Computed values

| compound | symmetry | case | functional | remark | result | lab value |
|---|---|---|---|---|---|---|
| BaCu4As2 | Cmmm | at 20 GPa | r²SCAN | - | cell volume per atom 15.3 Å³/atom | BaCu4As2 (R-3m) at ambient pressure: volume = 18.09 Å³/atom (diffraction) |
| CaRhP | I41md | - | MACE-MPA-0 (machine-learned potential) | - | modulus of rigidity (Hill average) 31.07 GPa; E_Hill 83.93 GPa; elastic constant C11 126.8 GPa; elastic constant C12 58.76 GPa; elastic constant C13 82.53 GPa; elastic constant C33 159.8 GPa | - |
| B5N2P2As | I-4m2 | - | GGA-PBEsol | doubtful: the gap is so narrow that the bands may be crossed or inverted | computed bandgap energy 0.08 eV | - |
| MgCdZnO3 | P-3m1 | - | HISS | without LO-TO splitting | highest optical phonon frequency at Γ 651 cm-1 | - |
| MgCd3O4 | P-43m | - | HSE | - | computed bandgap energy 1.83 eV | - |
| B2NP | P-4m2 | at 2 GPa | LDA | without LO-TO splitting | highest optical phonon frequency at Γ 936 cm-1 | - |
| Hg2MgTe3 | Imm2 | - | r²SCAN | - | harmonic average of the effective mass of holes over crystal directions 0.161 m_e | - |
| PbSi4C5 | P3m1 | - | HSE | - | computed smallest direct gap 1.896 eV | - |
| Ti4MoPt | P4/mmm | - | r2SCAN+rVV10 | - | DOS within ~0.4 eV of EF 1.173 states/eV per atom | - |
| VCu | Pmma | - | MACE-MPA-0 (machine-learned potential) | - | ΔEf 0.12 eV per atom | - |
| IrCu2Al | I4/mmm | on the lattice of NiCu2Al | r²SCAN | - | ρλ perpendicular to the c-axis 9.865 10⁻¹⁶ Ω m²; ρ × λ parallel to the c axis 6.380 10⁻¹⁶ Ω m² | - |
| Mg2Zn4S5Te | P3 | - | HSE | - | computed bandgap energy 3.31 eV | - |
| Na2AgAsO4 | I-4 | - | MACE-MPA-0 (machine-learned potential) | - | cell volume per atom 15.0 Å³/atom | - |
| Mo5NbRh2 | P-4m2 | - | GGA-PBEsol | - | DOS within ~0.2 eV of EF 1.275 states/eV per atom; modulus of rigidity (Hill average) 103.5 GPa; E_Hill 275.3 GPa; elastic constant C11 500.6 GPa; elastic constant C12 162.6 GPa; elastic constant C13 160.2 GPa | - |
| Ni2CuAl3 | Cmmm | - | HISS | - | DOS within ~0.2 eV of EF 0.192 states/eV per atom; modulus of rigidity (Hill average) 84.04 GPa; E_Hill 214.7 GPa; Hill-averaged Poisson ratio 0.278; longitudinal acoustic velocity (polycrystalline average) 6.736 km s⁻¹; aggregate shear-wave velocity VS 3.738 km s⁻¹ | - |
| Ba2TiOS3 | Immm | on the lattice of Ba2HfOS3 | r2SCAN+D3(BJ) | - | lowest optical phonon frequency at Γ (imaginary shown as negative) -508.4 cm-1 | - |